DFT results

spinel HgCr<sub>2</sub>Se<sub>4</sub> by B3LYP → calculated least direct gap 0.98 eV [experimental value: band gap 0.3 eV (20 K, ARPES)]
rock-salt NiO by r2SCAN → spin moment of Ni 1.58 μB [experimental value: ordered moment 2 μB (for Ni, bulk)]
Na<sub>7</sub>Co<sub>2</sub>O<sub>6</sub> (C2/c, monoclinic) by r2SCAN+D4 → volume 13.9 Å³ per atom [experimental value: volume 14.47 Å³/atom (diffraction)]
Au<sub>2</sub>HfAl (Fm-3m, cubic) by HSEsol → formation energy -0.55 eV per atom
spinel Co<sub>3</sub>O<sub>4</sub> by r2SCANh → lattice constant a 8.040 Å [experimental value: a = 8.084 Å (spinel)]
HfRh (Pm-3m, cubic) by PBE → lattice constant a 3.271 Å [experimental value: a = 3.227 Å (CsCl type, X-ray diffraction)]
NaCl-type CaSe by BLYP → lattice constant a 6.040 Å [experimental value: a = 5.91 Å (host lattice for dilute Eu2+ doping)]
C54 TiSi<sub>2</sub> by B3LYP → isotropic shear modulus 105 GPa, isotropic Young's modulus 250 GPa, isotropic Poisson's ratio 0.190, elastic constant C11 278 GPa, elastic constant C12 12.0 GPa, elastic constant C13 108 GPa [experimental value: shear modulus 116.9 GPa (single crystal, Hill average of Nakamura's measured elastic constants), Young's modulus 265 GPa, Poisson's ratio 0.24]
L12 PdCu3 (Pm-3m) by revPBE → formation energy -0.10 eV per atom
chalcopyrite ZnSiAs2 (I-42d) by revPBE → static dielectric constant 15.1
Na<sub>3</sub>WO<sub>4</sub>Cl (P4/nmm, tetragonal) by revTPSS → lattice constant a 7.563 Å, lattice constant c 5.381 Å [experimental value: a = 7.518, c = 5.36 Å (293 K, diffraction)]
hcp Sc (P63/mmc) by SCAN → spin moment of Sc 0.45 μB
B2 GdRh by LAK → longitudinal speed of sound 3.86 km/s, transverse speed of sound 2.12 km/s, Debye temperature 250 K [experimental value: Debye temperature 198 K (CsCl type, polycrystal, calorimetric, heat pulse calorimetry)]
lawsonite (CaAl<sub>2</sub>Si<sub>2</sub>O<sub>7</sub>(OH)<sub>2</sub>·H<sub>2</sub>O) (Cmcm, orthorhombic) by optB88-vdW → volume 9.0 Å³ per atom [experimental value: volume 8.88 Å³/atom (295 K, diffraction)]
stannite Cu2ZnGeSe4 (I-42m) by LDA → lattice constant a 5.497 Å, lattice constant c 10.961 Å [experimental value: a = 5.622, c = 11.06 Å (stannite, 300 K)]
Li<sub>2</sub>Pt<sub>3</sub>B (P4<sub>3</sub>32, cubic) by HSE06 → formation energy -0.64 eV per atom